Simulation summary

crystal  space group  system  experiment  theory  calculated band gap [eV]
orthorhombic ordered Ba0.75Sr0.25  Cmcm  (001) surface plane, thickness t = 10.3 Å  -  DFT (r2SCAN)  0.00
rhombohedral CsSrBr3  R3c  (11-20) surface plane, thickness t = 8.4 Å  -  PBEsol+D3(BJ)  4.55
trigonal TiTa2WN4  P3m1  (11-20) surface plane, thickness t = 7.2 Å  -  hybrid DFT (HSE06)  0.00
orthorhombic Ta3W2Mo3  Immm  (010) surface plane, thickness t = 11.2 Å  -  TASK  0.00
tetragonal NiPO4  I4_1md  -  -  DFT (r2SCAN)  0.58
cubic WO2  Fm-3m  (110) surface plane, thickness t = 5.2 Å  -  DFT-PBEsol  0.00
tetragonal TaNb2Ge2  P4/mbm  (100) surface plane, thickness t = 6.8 Å  -  hybrid DFT (HSE06)  0.00
tetragonal LuMn2Ge2  I4/mmm  (100) surface plane, thickness t = 7.7 Å  -  hybrid DFT (HSE06)  0.00
orthorhombic Ti3Ni  Cmcm  (001) surface plane, thickness t = 6.1 Å  -  DFT (LDA)  0.00
monoclinic In2HfCl2Br4  C2/m  (001) surface plane, thickness t = 6.0 Å  -  hybrid DFT (HSE06)  3.74
Cd2OSe  I-42d  -  -  DFT (LDA)  0.00
t-HfO2  -  -  HfO2 (monoclinic, P21/c): band gap = 5.7 eV  HISS+SOC  7.16
orthorhombic Ta2NbAsP2  Amm2  (010) surface plane, thickness t = 14.9 Å  -  DFT (r2SCAN)  0.00
hexagonal Zr3Pt2AuAl3  P-62m  (10-10) surface plane, thickness t = 11.8 Å  -  hybrid DFT (HSE06)  0.00
trigonal ordered Sr0.25Ca0.75Cu  P3m1  (11-20) surface plane, thickness t = 4.2 Å  -  hybrid DFT (HSE06)  0.00
ScVO3  R-3  -  -  PBEsol+DMFT  1.05
hexagonal MgGa2  P6_3/mmc  (0001) surface plane, thickness t = 13.6 Å  -  HISS  0.00
triclinic Cd2CuP2O8  P-1  (001) surface plane, thickness t = 6.5 Å  -  HISS  4.95
monoclinic HgPb2Br4  C2/m  (001) surface plane, thickness t = 14.4 Å  -  hybrid DFT (HSE06)  2.85
Sc2BiSbO8  Cmmm  (010) surface, 6.9 Å film  -  hybrid DFT (HSE06)  2.73
ScInS2  P63/mmc  (11-20) surface, 9.2 Å film  -  DFT-PBEsol  0.90
rock salt ZrN  Fm-3m  (001) surface plane, thickness t = 15.9 Å  bulk ZrN (Fm-3m): band gap = 0 eV (a metal, no gap)  DFT-PBEsol  0.00
trigonal Rh2Au3Zn4  P-3m1  (10-10) surface plane, thickness t = 11.1 Å  -  DFT-PBEsol  0.00
orthorhombic AgCu6  Immm  (010) surface plane, thickness t = 8.7 Å  -  hybrid DFT (HSE06)  0.00